Simulation summary

Task: estimate the rVV10 result for AlBN2 (P-6m2, hexagonal).
Answer: volume 13 A^3/atom

Task: estimate the PET-OMAD-S (machine-learned potential) result for Sn2Si3C5 (R3m, rhombohedral).
Answer: volume 13 A^3/atom

Task: estimate the MACE-MPA-0 (machine-learned potential) result for GeCS4 (I-4).
Answer: volume 21 A^3/atom

Q: What does PET-OMat-S (machine-learned potential) give for Cs (Im-3m)?
A: The volume is 115 A^3/atom.
Experimentally, it has a volume of 110.45 Å³/atom (5 K, diffraction).

Q: What does PET-OMat-S+D3(BJ) (machine-learned potential) give for rock-salt RbCl (Fm-3m)?
A: The volume is 36 A^3/atom.
When it is measured, the volume is 35.60 Å³/atom (diffraction).

Q: What does LDA give for chalcopyrite SnBeAs2?
A: The volume is 22 A^3/atom.

Q: What does PBEsol give for Sc2O3 (R3m) (at 4 GPa)?
A: The volume is 12 A^3/atom.
Experiment gives Sc2O3 (Ia-3) at ambient pressure a volume of 11.80 Å³/atom (diffraction).

Q: What does MACE-MPA-0 (machine-learned potential) give for Au2CoSn (C2/m) (at 0.5 GPa)?
A: The volume is 18 A^3/atom.

Task: estimate the EAM (force field) result for face-centered cubic gold (+3% biaxial strain in the (001) plane).
Answer: volume 17 A^3/atom
Experiment gives unstrained Au (Fm-3m) a volume of 16.88 Å³/atom (293 K, diffraction).

Q: What does GFN1-xTB (tight binding) give for GaIn5P6 (P3m1, trigonal) (-1.5% uniaxial strain along [0001])?
A: The volume is 26 A^3/atom.

Task: estimate the rSCAN result for lithium fluoride (Fm-3m, cubic) (at 5 GPa).
Answer: volume 7 A^3/atom
In experiments on LiF (Fm-3m) at ambient pressure, the volume is 8.17 Å³/atom (diffraction).

Q: What does PBEsol give for BiRuFe2O6 (R3)?
A: The volume is 11 A^3/atom.

Task: estimate the PBEsol result for NaSc2FeO6 (R-3).
Answer: volume 11 A^3/atom

Task: estimate the r²SCAN result for SnHf2SiO8 (I-4m2, tetragonal).
Answer: volume 12 A^3/atom

Q: What does PBE give for WHfO5 (Pm, monoclinic)?
A: The volume is 14 A^3/atom.

Q: What does PET-OMAD-S (machine-learned potential) give for GeSiO4 (Cmmm, orthorhombic) (-0.5% biaxial strain in the (100) plane)?
A: The volume is 9 A^3/atom.

Q: What does PBEsol give for CuNa2F4 (P21/c, monoclinic) (+0.75% biaxial strain in the (100) plane)?
A: The volume is 12 A^3/atom.
Measurements on unstrained CuNa2F4 (P21/c) find a volume of 12.26 Å³/atom (diffraction).

Task: estimate the MACE-MPA-0+D3(BJ) (machine-learned potential) result for Li2Na2Se3S (P3m1, trigonal).
Answer: volume 21 A^3/atom

Q: What does PBE+D3(BJ) give for BiAuAsF (P3m1, trigonal) (remark: doubtful: the cell's symmetry or starting geometry may have kept it from a lower structure)?
A: The volume is 24 A^3/atom.

Q: What does LAK give for wurtzite GaSb (P63mc) (at 2 GPa)?
A: The volume is 30 A^3/atom.

Q: What does PET-OMAD-S+D3(BJ) (machine-learned potential) give for YVN2Br2 (R3m) (at 0.5 GPa)?
A: The volume is 17 A^3/atom.

Q: What does LDA give for Sn3In5Ag3Sb (Amm2, orthorhombic)?
A: The volume is 25 A^3/atom.

Q: What does rigid-ion Morse (force field) give for ZrAl2BaO6 (P4/mmm, tetragonal) (at 10 GPa)?
A: The volume is 10 A^3/atom.

Q: What does PBE give for wurtzite CdSe (P63mc)?
A: The volume is 30 A^3/atom.
As measured, it has a volume of 28.05 Å³/atom (diffraction).